When rhombohedral ordered Mg0.25Cd0.75Te0.75Se0.25 (No. 160) is calculated with PET-OMAD-S (machine-learned potential), the volume is 32.3 Å³/atom. When AuCu I (uniaxial [001] strain of -1.6%) is calculated with revTPSS, the volume is 14.1 Å³/atom. As measured, unstrained AuCu (P4/mmm) has a volume of 14.39 Å³/atom (diffraction). When monoclinic ordered CaHf0.5Zr0.5Sb2 (No. 10) is calculated with HSEsol, the volume is 27.2 Å³/atom. We ran PET-OMat-S (machine-learned potential) on trigonal In6NP2As3 (No. 156) and found that its volume is 26.2 Å³/atom.